Computed values

In the lab, TiO2 (I41/amd) shows a highest zone-centre phonon of 639 cm⁻¹ (anatase, powder, Raman). At the r2SCAN+D3 level, anatase TiO2 (space group No. 141) (remark: without LO-TO splitting) shows a highest zone-center phonon frequency of 636 cm⁻¹.

At the revTPSS level, tetragonal Ca12Al14O33 (space group No. 82) (remark: without LO-TO splitting) shows a highest zone-center phonon frequency of 912 cm⁻¹.

Measurements on LiTi2O4 (Fd-3m) find a highest zone-centre phonon of 625.4 cm⁻¹ (film, 294 K, polarised Raman scattering). According to SCAN, LiTi2O4 spinel (remark: without LO-TO splitting) has a highest zone-center phonon frequency of 650 cm⁻¹.

Measurements on BaO (Fm-3m) find a highest zone-centre phonon of 146 cm⁻¹ (infrared TO mode). At the BLYP level, rock salt BaO (space group No. 225) (remark: without LO-TO splitting) shows a highest zone-center phonon frequency of 78 cm⁻¹.

Experiment gives MnTiO3 (R-3) a highest zone-centre phonon of 684 cm⁻¹ (ilmenite, ceramic, 300 K, Raman spectroscopy). At the rVV10 level, pyrophanite (MnTiO3) (space group No. 148) (remark: without LO-TO splitting) shows a highest zone-center phonon frequency of 616 cm⁻¹.

In experiments on CsCl (Pm-3m), the highest zone-centre phonon is 101 cm⁻¹ (film, far-infrared transmission). At the BEEF-vdW level, B2 CsCl (remark: without LO-TO splitting) shows a highest zone-center phonon frequency of 70 cm⁻¹.

At the r2SCAN+U, harmonic level, orthorhombic YFeO3 (remark: without LO-TO splitting) shows a highest zone-center phonon frequency of 650 cm⁻¹.

Experiment gives RbCl (Fm-3m) a highest zone-centre phonon of 118 cm⁻¹ (film, far-infrared transmission). According to MS2, B1 RbCl (remark: without LO-TO splitting) has a highest zone-center phonon frequency of 112 cm⁻¹.

When ZnF2 (P42/mnm) is measured, the highest zone-centre phonon is 522 cm⁻¹ (rutile, single crystal, B2g mode). At the r2SCAN+rVV10 level, rutile ZnF2 (space group P42/mnm) (remark: without LO-TO splitting) shows a highest zone-center phonon frequency of 530 cm⁻¹.

Experiment gives GaN (F-43m) a highest zone-centre phonon of 552 cm⁻¹. At the optB88-vdW level, zinc-blende GaN (space group F-43m) (remark: without LO-TO splitting) shows a highest zone-center phonon frequency of 523 cm⁻¹.

When TlCl (Pm-3m) is measured, the zone-centre TO phonon is 63 cm⁻¹ (infrared reflectivity oscillator fit). At the DFT (PBEsol) level, CsCl-type TlCl (remark: without LO-TO splitting) shows a highest zone-center phonon frequency of 50 cm⁻¹.

At the HSEsol level, V2AlC MAX phase (space group P63/mmc) (remark: without LO-TO splitting) shows a highest zone-center phonon frequency of 738 cm⁻¹.

According to vdW-DF-cx, palmierite-type Ba3V2O8 (remark: without LO-TO splitting) has a highest zone-center phonon frequency of 854 cm⁻¹.

At the r2SCAN0 level, hexagonal Be (space group No. 194) (remark: without LO-TO splitting) shows a highest zone-center phonon frequency of 727 cm⁻¹.

At the revTPSS level, rock salt TiN (space group No. 225) (remark: without LO-TO splitting) shows a highest zone-center phonon frequency of 545 cm⁻¹.

Experimentally, ErPO4 (I41/amd) has a highest zone-centre phonon of 1060 cm⁻¹ (single crystal, 295 K, polarised Raman scattering). At the HSE06+D3 level, tetragonal ErPO4 (remark: without LO-TO splitting) shows a highest zone-center phonon frequency of 1098 cm⁻¹.